vdW-DF-C09 run on intermetallic FePd₂Ni [P2/m], at 4 GPa finished: magnetic moment = 1.07 μ_B/atom
WC run on NaNbO₃ (sodium niobate) [Pm-3m], at 2 GPa (remark: without LO-TO splitting) finished: highest phonon wavenumber at q = 0 (without LO–TO splitting) = 548 cm^-1
DFT (r2SCAN) run on PdFeCo6 [Cmmm] finished: magnetic moment = 1.81 μ_B/atom
hybrid DFT (HSE06) run on A15 Ti₃Ir, +2.25% uniaxial strain along [110], other dimensions held (remark: doubtful: the cells may differ in a second way, such as a distortion that only some of them made, so their differences needn't come from the stated change) finished: density of electronic states g(E) within roughly 0.2 eV on either side of the Fermi level = 0.806 states/eV per atom
DFT (PBEsol) run on Mg₂Sc₆N (magnesium scandium nitride) [Fm-3m] finished: bulk modulus K = 65 GPa
PBEsol+DMFT run on Ag3VSe4 [P-42m] finished: maximum dynamically screened moment of a d shell in the paramagnetic state = 0.097 μ_B, maximum instantaneous local moment of a d shell = 1.787 μ_B
vdW-DF-cx run on TiSe₂ (titanium diselenide) [P6₃/mmc] (remark: doubtful: it includes the strain energy of another functional's geometry) finished: enthalpy of formation = -1.07 eV/atom
DFT (r2SCAN) run on LaFeCuAl5 [Imm2] finished: lattice constant a = 4.005 Å, b = 7.120 Å, c-axis length = 9.723 Å, density = 4.710 g cm⁻³, average nearest-neighbor distance ⟨dNN⟩ = 2.482 Å, shortest center-to-vertex distance in the La coordination polyhedron = 3.222 Å
hybrid DFT (HSE06) run on intermetallic La₄RuNi₃ [Pmm2], on the lattice of La4RuAu3 finished: density of electronic states g(E) within roughly 0.2 eV on either side of the Fermi level = 0.636 states/eV per atom
HSEsol run on Mo₂WGe₂ (molybdenum tungsten germanide) [P4/mbm] finished: atomic volume = 14.7 Å^3/atom
r²SCAN+rVV10 run on BaLi₄As₂ (barium lithium arsenide) [R-3m] finished: effective mass of electrons = 0.43 m0
r²SCAN+D3(BJ) run on demicheleite-(I) (bismuth sulfoiodide) [Pnma] finished: effective mass of electrons = 0.36 m0
DFT (PBEsol) run on CrPd2Rh [P4/mmm] finished: magnetic moment = 0.48 μ_B/atom
r²SCAN+rVV10 run on Ga₂Se₃ (gallium(III) selenide) [Pnma], on the lattice of Sb2Se3 finished: average nearest-neighbor distance ⟨dNN⟩ = 2.396 Å, average Ga-site bond length (first coordination sphere) = 2.547 Å
DFT (PBEsol) run on intermetallic HfRuNi₄ [F-43m] finished: density of electronic states g(E) within roughly 0.2 eV on either side of the Fermi level = 1.374 states/eV per atom, spin polarization near the Fermi level = -41.68 %, largest atomic spin magnetic moment = 0.563 μ_B
DFT (r2SCAN) run on intermetallic Hg₃PdGa₂Al₃ [P-62m], on the lattice of Mg3PdGa2Al3 finished: computed energy band gap = 0.00 eV
MACE-MPA-0 (machine-learned potential) run on Sc₂CoAs (scandium cobalt arsenide) [Amm2] (remark: without LO-TO splitting) finished: highest phonon wavenumber at q = 0 (without LO–TO splitting) = 216 cm^-1
DFT (r2SCAN) run on Ba₅Se₂S₂Te [Immm] finished: enthalpy of formation = -2.32 eV/atom
MACE-MPA-0 (machine-learned potential) run on intermetallic CrPt₄Ag₃ [I4/mmm] finished: enthalpy of formation = -0.03 eV/atom
DFT (PBEsol) run on intermetallic LaPt₂Ga₂ [P4/nmm] (remark: without LO-TO splitting) finished: highest phonon wavenumber at q = 0 (without LO–TO splitting) = 231 cm^-1
DFT (r2SCAN) run on ZrPtGe (zirconium platinum germanide) [Pnma], -0.5% biaxial strain in the (001) plane finished: atomic volume = 17.0 Å^3/atom [experiment: unstrained ZrPtGe (Pnma): volume = 16.91 Å³/atom (295 K, diffraction)]
DFT (r2SCAN) run on PdIn [Pnma] finished: atomic volume = 18.3 Å^3/atom
DFT (LDA) run on NiAlCl₆ (nickel aluminum chloride) [C2/m], +4.5% biaxial strain in the (100) plane finished: magnetic moment = 0.12 μ_B/atom
DFT (PBEsol) run on B₅Al₂Sb₇ [I-4m2] finished: computed energy band gap = 0.00 eV